formula & space group & functional & heat of formation [eV/atom] & measured \\
\hline
RbBaSr$_3$MgSbTe$_4$ & P4/nmm & r2SCAN & -1.67 & - \\
Rb2Li2HgCdS4 & P-4m2 & r2SCAN & -1.13 & - \\
HfZrO4 & P-4m2 & r2SCAN & -3.73 & - \\
NaScTi$_2$O$_6$ & R$\bar{3}$ & PBE0 & -3.13 & - \\
CsSbP$_2$O$_7$ & C2 & r2SCAN & -2.17 & - \\
SrPbO3 & R-3 & HSE06 & -1.70 & SrPbO3 (Pnma): formation enthalpy -949.4 kJ/mol (powder, 298.15 K, isoperibol solution calorimetry in 6M HCl) \\
MoS$_4$ (molybdenum tetrasulfide) & P2/m & r2SCAN+rVV10 & -0.45 & - \\
Ba$_2$SrIr$_2$O$_9$ & P6$_3$/mmc & HSE06 & -1.66 & - \\